Computed values

With r²SCAN+rVV10, we obtain for monoclinic SSe2Sn4Te [No. 6] a calculated direct gap Eg,dir of 0.910 eV.
With GGA-PBEsol, we obtain for SrCaSn2O6 [Fm-3m] (at 7.5 GPa) a conduction-band effective mass of 0.24 m0.
When BaMnO3 (P63/mmc) is measured, the ordered moment is 1.31 μB (for Mn, 1.7 K, neutron powder diffraction). Calculations on 2H-BaMnO3 [No. 194] with GGA-PBEsol (remark: not the ground state) yield a largest on-site spin moment of 2.686 μB.
With MACE-MPA-0 (machine-learned potential), we obtain for monoclinic Li2O3Zr (biaxially strained by -0.5% in the (001) plane) an average volume per atom of 10 A^3/atom.
Calculations on rhombohedral AsFMo [No. 160] with rVV10 yield an average volume per atom of 17 A^3/atom.
With GGA-PBEsol, we obtain for tetragonal GeO8SiZr2 [No. 82] a lattice parameter a of 4.805 Å, a c lattice constant of 10.50 Å, a crystal density of 5.631 g cm⁻³ and an average distance from each atom to its closest neighbor of 1.790 Å.
Measurements on CdCl3Cs (P63/mmc) find an optical gap of 4.75 eV (optical absorption). With vdW-DF-C09, we obtain for cubic perovskite CdCl3Cs a calculated Eg of 1.7 eV.
With GGA-PBEsol, we obtain for defect chalcopyrite In2Se4Zn (biaxially strained by -1% in the (001) plane) a strain-induced change in total energy of 0.873 meV atom⁻¹ and a mean in-plane stress (negative in compression) of -0.541 GPa.
With rigid-ion Morse (force field), we obtain for monoclinic O8Si3Sn [No. 10] (ordered variant in Pm) a total-energy difference E − E(ordered P2/m) of 0.000 meV atom⁻¹.
Experimentally, Cu (Fm-3m) has a volume of 11.79 Å³/atom (293 K, diffraction). Calculations on hcp Cu with r²SCAN yield an average volume per atom of 11 A^3/atom.
With GGA-PBE, we obtain for Cu2InGaO4 [P-3m1] a bulk modulus B of 130 GPa.
With GGA-PBE, we obtain for monoclinic CsLuO8S2 [No. 12] (biaxially strained by +0.5% in the (100) plane) a conduction-band effective mass of 0.55 m0.
With GGA-PBE, we obtain for Ga4PAs3 [Amm2] an average volume per atom of 23 A^3/atom.
Calculations on Cd4Zn3Te7 [Imm2] with GGA-PBE yield a lattice parameter a of 4.543 Å, a length of lattice vector b of 32.01 Å, a c lattice constant of 6.400 Å, a crystal density of 5.492 g cm⁻³ and an average distance from each atom to its closest neighbor of 2.750 Å.
With LDA, we obtain for orthorhombic NbSi2Ta2Zr [No. 38] (at a pressure of 6 GPa) a DOS near EF (about ±0.2 eV) of 0.675 states/eV per atom.
With GFN1-xTB (tight binding), we obtain for orthorhombic CSi7 [No. 38] (at a pressure of 1.5 GPa) a DOS near EF (about ±0.2 eV) of 0.138 states/eV per atom.
Calculations on orthorhombic PRb6SbTe8 [No. 38] with HSE yield a calculated direct gap Eg,dir of 1.177 eV.
Experiment gives Cu2O (Pn-3m) a band gap of 2.2 eV (direct). Calculations on cuprite (Cu2O) with GGA-PBE yield a calculated direct gap Eg,dir of 0.465 eV.
With MACE-MPA-0 (machine-learned potential), we obtain for cubic Os2RbS6 [No. 227] a polycrystalline longitudinal sound velocity of 4.308 km s⁻¹, an aggregate shear-wave velocity VS of 2.210 km s⁻¹ and a θD from the mean sound velocity of 257.2 K.
Calculations on hexagonal NbP5Ta4 [No. 187] with r²SCAN (remark: without LO-TO splitting) yield a highest-frequency Γ mode without LO–TO splitting of 403 cm^-1.
Calculations on orthorhombic HfO8Ti2W [No. 21] (biaxially strained by +3% in the (001) plane) with PET-OMat-S (machine-learned potential) yield a strain-induced change in total energy of 12.41 meV atom⁻¹ and a mean in-plane stress (negative in compression) of 5.197 GPa.
Calculations on AlB3N4 [P-4m2] (+1.5% biaxial strain in the (110) plane) with GFN1-xTB (tight binding) yield an average volume per atom of 7 A^3/atom.
Calculations on Sn2Si3C4Ge [Cm] (+2% biaxial strain in the (001) plane) with r²SCAN yield a strain-induced change in total energy of 11.51 meV atom⁻¹ and a mean in-plane stress (negative in compression) of 6.033 GPa.
In experiments on unstrained SeZn (wurtzite, P63mc), the band gap is 2.8 eV (300 K, direct). Calculations on hexagonal SeZn (biaxially strained by -3% in the (0001) plane) with WC yield a calculated direct gap Eg,dir of 1.027 eV.